Measurements on Sc (P63/mmc) find a linear thermal expansion coefficient of 10 10⁻⁶/K and a Grüneisen parameter of 1.16 (hcp (α), 298 K). With DFT-r2SCAN, we obtain for α-Sc an average linear thermal expansion coefficient at room temperature of 9.9 ppm/°C, an average linear CTE (300–1000 K) of 10.6 ppm/°C, a fully quasi-harmonic thermal expansion coefficient at room temperature of 10.2 ppm/°C, an electronic thermal expansion coefficient αel of 0.2 ppm/°C, a thermodynamic Gruneisen parameter (300 K) of 1.03 and a thermal pressure coefficient γV at room temperature of 1.7 MPa/K.
Calculations on spinel Cu₂GeO₄ with DFT-r2SCAN yield an average linear thermal expansion coefficient at room temperature of 8.4 ppm/°C, a fully quasi-harmonic thermal expansion coefficient at room temperature of 9.2 ppm/°C, a thermodynamic Gruneisen parameter (300 K) of 0.59, a thermal pressure coefficient γV at room temperature of 1.7 MPa/K, a ΔVZP/V_static of 0.46 % of volume and a 300 K volume of 10.92 Å³/atom.
With DFT-r2SCAN, we obtain for Be2SnGeAs4 (space group I-4) an average linear thermal expansion coefficient at room temperature of 6.4 ppm/°C, an average linear CTE (300–1000 K) of 7.5 ppm/°C, a fully quasi-harmonic thermal expansion coefficient at room temperature of 6.5 ppm/°C, a thermodynamic Gruneisen parameter (300 K) of 0.79, a thermal pressure coefficient γV at room temperature of 1.3 MPa/K and a ΔVZP/V_static of 0.60 % of volume.
Experiment gives ScBO3 (R-3c) a linear thermal expansion coefficient of 1.24 10⁻⁶/K (calcite type, in the basal plane, 298 K). Calculations on calcite-type ScBO₃ with DFT-r2SCAN yield an average linear thermal expansion coefficient at room temperature of 5.1 ppm/°C, an average linear CTE (300–1000 K) of 6.5 ppm/°C, a fully quasi-harmonic thermal expansion coefficient at room temperature of 5.2 ppm/°C, a thermodynamic Gruneisen parameter (300 K) of 0.98, a thermal pressure coefficient γV at room temperature of 2.5 MPa/K and a ΔVZP/V_static of 0.75 % of volume.
Calculations on Hf₅BN₄ (space group I4/m) with DFT-r2SCAN yield an average linear thermal expansion coefficient at room temperature of 6.5 ppm/°C, an average linear CTE (300–1000 K) of 7.5 ppm/°C, a fully quasi-harmonic thermal expansion coefficient at room temperature of 6.7 ppm/°C, a thermodynamic Gruneisen parameter (300 K) of 1.77, a thermal pressure coefficient γV at room temperature of 4.8 MPa/K and a ΔVZP/V_static of 0.53 % of volume.
Measurements on Fe3Si (Fm-3m) find a linear thermal expansion coefficient of 11 10⁻⁶/K (BiF3 type (D03)). With DFT-r2SCAN, we obtain for Fe3Si (space group Fm-3m) an average linear thermal expansion coefficient at room temperature of 16.8 ppm/°C, an average linear CTE (300–1000 K) of 18.1 ppm/°C, a fully quasi-harmonic thermal expansion coefficient at room temperature of 19.1 ppm/°C, an electronic thermal expansion coefficient αel of 0.2 ppm/°C, a thermodynamic Gruneisen parameter (300 K) of 2.53 and a thermal pressure coefficient γV at room temperature of 8.6 MPa/K.
Measurements on Li2O (Fm-3m) find a linear thermal expansion coefficient of 33.6 10⁻⁶/K (298 to 1273 K) and a volume of 8.22 Å³/atom (diffraction). With DFT-r2SCAN, we obtain for Li2O (space group Fm-3m) an average linear thermal expansion coefficient at room temperature of 21.0 ppm/°C, a fully quasi-harmonic thermal expansion coefficient at room temperature of 23.0 ppm/°C, a thermodynamic Gruneisen parameter (300 K) of 1.43, a thermal pressure coefficient γV at room temperature of 5.1 MPa/K, a ΔVZP/V_static of 2.48 % of volume and a 300 K volume of 8.24 Å³/atom.
Calculations on Pd5AgP (space group P4/mmm) with DFT-r2SCAN yield an average linear thermal expansion coefficient at room temperature of 13.2 ppm/°C, an average linear CTE (300–1000 K) of 13.7 ppm/°C, a fully quasi-harmonic thermal expansion coefficient at room temperature of 14.7 ppm/°C, an electronic thermal expansion coefficient αel of 0.1 ppm/°C, a thermodynamic Gruneisen parameter (300 K) of 2.46 and a thermal pressure coefficient γV at room temperature of 6.4 MPa/K.
With DFT-r2SCAN, we obtain for chalcopyrite MgSiP₂ an average linear thermal expansion coefficient at room temperature of 3.8 ppm/°C, an average linear CTE (300–1000 K) of 4.9 ppm/°C, a fully quasi-harmonic thermal expansion coefficient at room temperature of 3.8 ppm/°C, a thermodynamic Gruneisen parameter (300 K) of 0.53, a thermal pressure coefficient γV at room temperature of 0.87 MPa/K and a ΔVZP/V_static of 0.53 % of volume.
Calculations on HfMoSi (space group Pnma) with DFT-r2SCAN yield an average linear thermal expansion coefficient at room temperature of 6.1 ppm/°C, an average linear CTE (300–1000 K) of 6.7 ppm/°C, a fully quasi-harmonic thermal expansion coefficient at room temperature of 6.3 ppm/°C, a thermodynamic Gruneisen parameter (300 K) of 1.58, a thermal pressure coefficient γV at room temperature of 3.6 MPa/K and a ΔVZP/V_static of 0.33 % of volume.
With DFT-r2SCAN, we obtain for WMo (space group Fd3̄m) an average linear thermal expansion coefficient at room temperature of 4.6 ppm/°C, an average linear CTE (300–1000 K) of 4.8 ppm/°C, a fully quasi-harmonic thermal expansion coefficient at room temperature of 4.7 ppm/°C, a thermodynamic Gruneisen parameter (300 K) of 1.64, a thermal pressure coefficient γV at room temperature of 4.1 MPa/K and a ΔVZP/V_static of 0.20 % of volume.
Calculations on YMn2O5 (space group Pbam) with r2SCAN+U yield an average linear thermal expansion coefficient at room temperature of 7.0 ppm/°C, an average linear CTE (300–1000 K) of 8.5 ppm/°C, a fully quasi-harmonic thermal expansion coefficient at room temperature of 7.2 ppm/°C, a thermodynamic Gruneisen parameter (300 K) of 1.25, a thermal pressure coefficient γV at room temperature of 3.5 MPa/K and a ΔVZP/V_static of 0.75 % of volume.
Calculations on Zr₅NiSb₃ (space group P6₃/mcm) with DFT-r2SCAN yield an average linear thermal expansion coefficient at room temperature of 9.9 ppm/°C, an average linear CTE (300–1000 K) of 10.4 ppm/°C, a fully quasi-harmonic thermal expansion coefficient at room temperature of 10.5 ppm/°C, an electronic thermal expansion coefficient αel of 0.1 ppm/°C, a thermodynamic Gruneisen parameter (300 K) of 1.86 and a thermal pressure coefficient γV at room temperature of 3.6 MPa/K.
With DFT-r2SCAN, we obtain for PtGe₂ (space group Pnnm) an average linear thermal expansion coefficient at room temperature of 14.2 ppm/°C, a fully quasi-harmonic thermal expansion coefficient at room temperature of 25.0 ppm/°C, an electronic thermal expansion coefficient αel of 0.3 ppm/°C, a thermodynamic Gruneisen parameter (300 K) of 2.04, a thermal pressure coefficient γV at room temperature of 4.6 MPa/K and a ΔVZP/V_static of 0.44 % of volume.
Calculations on ZnAlPSe (space group R3m) with DFT-r2SCAN yield an average linear thermal expansion coefficient at room temperature of 5.7 ppm/°C, an average linear CTE (300–1000 K) of 6.5 ppm/°C, a fully quasi-harmonic thermal expansion coefficient at room temperature of 5.9 ppm/°C, a thermodynamic Gruneisen parameter (300 K) of 0.77, a thermal pressure coefficient γV at room temperature of 1.3 MPa/K and a ΔVZP/V_static of 0.47 % of volume.
With DFT-r2SCAN, we obtain for TiVN₂ (space group P4/mmm) an average linear thermal expansion coefficient at room temperature of 6.2 ppm/°C, an average linear CTE (300–1000 K) of 7.7 ppm/°C, a fully quasi-harmonic thermal expansion coefficient at room temperature of 6.4 ppm/°C, a thermodynamic Gruneisen parameter (300 K) of 1.52, a thermal pressure coefficient γV at room temperature of 5.1 MPa/K and a ΔVZP/V_static of 0.71 % of volume.
In the lab, SrHfO3 (Pnma) shows a linear thermal expansion coefficient of 11.3 10⁻⁶/K (mean coefficient, undoped, dilatometry and HT-XRD). Calculations on SrHfO3 (space group Pnma) with DFT-r2SCAN yield an average linear thermal expansion coefficient at room temperature of 7.9 ppm/°C, an average linear CTE (300–1000 K) of 8.9 ppm/°C, a fully quasi-harmonic thermal expansion coefficient at room temperature of 8.2 ppm/°C, a thermodynamic Gruneisen parameter (300 K) of 1.55, a thermal pressure coefficient γV at room temperature of 3.9 MPa/K and a ΔVZP/V_static of 0.57 % of volume.
With DFT-r2SCAN, we obtain for Si7C (space group P-43m) an average linear thermal expansion coefficient at room temperature of 3.3 ppm/°C, an average linear CTE (300–1000 K) of 4.6 ppm/°C, a fully quasi-harmonic thermal expansion coefficient at room temperature of 3.3 ppm/°C, a thermodynamic Gruneisen parameter (300 K) of 0.60, a thermal pressure coefficient γV at room temperature of 1.1 MPa/K and a ΔVZP/V_static of 0.57 % of volume.
Calculations on GeSi₇O₁₆ (space group P3₁21) with DFT-r2SCAN yield an average linear thermal expansion coefficient at room temperature of 7.0 ppm/°C, an average linear CTE (300–1000 K) of 8.8 ppm/°C, a fully quasi-harmonic thermal expansion coefficient at room temperature of 7.1 ppm/°C, a thermodynamic Gruneisen parameter (300 K) of 0.43, a thermal pressure coefficient γV at room temperature of 0.83 MPa/K and a ΔVZP/V_static of 0.91 % of volume.
With DFT-r2SCAN, we obtain for NdIr₂B₂ (space group Fddd) an average linear thermal expansion coefficient at room temperature of 5.8 ppm/°C, an average linear CTE (300–1000 K) of 6.7 ppm/°C, a fully quasi-harmonic thermal expansion coefficient at room temperature of 6.0 ppm/°C, a thermodynamic Gruneisen parameter (300 K) of 1.52, a thermal pressure coefficient γV at room temperature of 3.5 MPa/K and a ΔVZP/V_static of 0.44 % of volume.
With DFT-r2SCAN, we obtain for Cu3Au-type MnZn₃ an average linear thermal expansion coefficient at room temperature of 19.8 ppm/°C, a fully quasi-harmonic thermal expansion coefficient at room temperature of 22.0 ppm/°C, an electronic thermal expansion coefficient αel of 0.1 ppm/°C, a thermodynamic Gruneisen parameter (300 K) of 1.92, a thermal pressure coefficient γV at room temperature of 5.5 MPa/K and a ΔVZP/V_static of 0.68 % of volume.
Experimentally, CuAl (C2/m) has a linear thermal expansion coefficient of 11.9 10⁻⁶/K. Calculations on η2-CuAl with DFT-r2SCAN yield an average linear thermal expansion coefficient at room temperature of 13.0 ppm/°C, an average linear CTE (300–1000 K) of 13.9 ppm/°C, a fully quasi-harmonic thermal expansion coefficient at room temperature of 13.8 ppm/°C, a thermodynamic Gruneisen parameter (300 K) of 1.74, a thermal pressure coefficient γV at room temperature of 4.8 MPa/K and a ΔVZP/V_static of 0.65 % of volume.
In experiments on ZnS (phase not stated), the Grüneisen parameter is 0.63 (298 K). In experiments on ZnS (zinc blende, F-43m), the linear thermal expansion coefficient is 6.6 10⁻⁶/K (298 K). Calculations on 15R-ZnS (space group R3m) with DFT-r2SCAN yield an average linear thermal expansion coefficient at room temperature of 7.2 ppm/°C, an average linear CTE (300–1000 K) of 8.0 ppm/°C, a fully quasi-harmonic thermal expansion coefficient at room temperature of 7.4 ppm/°C, a thermodynamic Gruneisen parameter (300 K) of 0.87, a thermal pressure coefficient γV at room temperature of 1.7 MPa/K and a ΔVZP/V_static of 0.53 % of volume.
With DFT-r2SCAN, we obtain for cubic NiP₂ an average linear thermal expansion coefficient at room temperature of 7.3 ppm/°C, an average linear CTE (300–1000 K) of 8.4 ppm/°C, a fully quasi-harmonic thermal expansion coefficient at room temperature of 7.5 ppm/°C, an electronic thermal expansion coefficient αel of 0.1 ppm/°C, a thermodynamic Gruneisen parameter (300 K) of 1.31 and a thermal pressure coefficient γV at room temperature of 3.3 MPa/K.
In the lab, TiN (Fm-3m) shows a linear thermal expansion coefficient of 9.35 10⁻⁶/K (δ, 293 to 1273 K). Calculations on rocksalt TiN (space group Fm3̄m) with DFT-r2SCAN yield an average linear thermal expansion coefficient at room temperature of 7.0 ppm/°C, an average linear CTE (300–1000 K) of 8.6 ppm/°C, a fully quasi-harmonic thermal expansion coefficient at room temperature of 7.2 ppm/°C, an electronic thermal expansion coefficient αel of 0.1 ppm/°C, a thermodynamic Gruneisen parameter (300 K) of 1.85 and a thermal pressure coefficient γV at room temperature of 6.0 MPa/K.
With DFT-r2SCAN, we obtain for L12 ScRh₃ an average linear thermal expansion coefficient at room temperature of 9.8 ppm/°C, an average linear CTE (300–1000 K) of 10.3 ppm/°C, a fully quasi-harmonic thermal expansion coefficient at room temperature of 10.3 ppm/°C, an electronic thermal expansion coefficient αel of 0.1 ppm/°C, a thermodynamic Gruneisen parameter (300 K) of 2.17 and a thermal pressure coefficient γV at room temperature of 5.9 MPa/K.
Calculations on InAl₃Sb₄ (space group P4̄3m) with r2SCAN+rVV10 yield an average linear thermal expansion coefficient at room temperature of 4.7 ppm/°C, an average linear CTE (300–1000 K) of 5.3 ppm/°C, a fully quasi-harmonic thermal expansion coefficient at room temperature of 4.8 ppm/°C, a thermodynamic Gruneisen parameter (300 K) of 0.61, a thermal pressure coefficient γV at room temperature of 0.76 MPa/K and a ΔVZP/V_static of 0.35 % of volume.
With DFT-r2SCAN, we obtain for Al7BN8 (space group Cm) an average linear thermal expansion coefficient at room temperature of 3.6 ppm/°C, an average linear CTE (300–1000 K) of 5.6 ppm/°C, a fully quasi-harmonic thermal expansion coefficient at room temperature of 3.7 ppm/°C, a thermodynamic Gruneisen parameter (300 K) of 0.95, a thermal pressure coefficient γV at room temperature of 2.3 MPa/K and a ΔVZP/V_static of 0.87 % of volume.
With DFT-r2SCAN, we obtain for spinel Mg₂GeO₄ an average linear thermal expansion coefficient at room temperature of 6.8 ppm/°C, an average linear CTE (300–1000 K) of 8.8 ppm/°C, a fully quasi-harmonic thermal expansion coefficient at room temperature of 6.9 ppm/°C, a thermodynamic Gruneisen parameter (300 K) of 1.20, a thermal pressure coefficient γV at room temperature of 3.5 MPa/K and a ΔVZP/V_static of 0.94 % of volume.
With r2SCAN+rVV10, we obtain for Ba₅Bi₃ (space group P6₃/mcm) an average linear thermal expansion coefficient at room temperature of 18.7 ppm/°C, a fully quasi-harmonic thermal expansion coefficient at room temperature of 22.0 ppm/°C, an electronic thermal expansion coefficient αel of 0.1 ppm/°C, a thermodynamic Gruneisen parameter (300 K) of 1.50, a thermal pressure coefficient γV at room temperature of 1.4 MPa/K and a ΔVZP/V_static of 0.24 % of volume.
In the lab, SnTe (Fm-3m) shows a linear thermal expansion coefficient of 21.3 10⁻⁶/K (298 K). Calculations on rocksalt SnTe with r2SCAN+rVV10 yield an average linear thermal expansion coefficient at room temperature of 25.0 ppm/°C, a fully quasi-harmonic thermal expansion coefficient at room temperature of 33.0 ppm/°C, an electronic thermal expansion coefficient αel of -0.1 ppm/°C, a thermodynamic Gruneisen parameter (300 K) of 2.63, a thermal pressure coefficient γV at room temperature of 3.4 MPa/K and a ΔVZP/V_static of 0.39 % of volume.
With DFT-r2SCAN, we obtain for V₂GaC MAX phase an average linear thermal expansion coefficient at room temperature of 7.5 ppm/°C, an average linear CTE (300–1000 K) of 8.7 ppm/°C, a fully quasi-harmonic thermal expansion coefficient at room temperature of 7.7 ppm/°C, an electronic thermal expansion coefficient αel of 0.1 ppm/°C, a thermodynamic Gruneisen parameter (300 K) of 1.48 and a thermal pressure coefficient γV at room temperature of 4.1 MPa/K.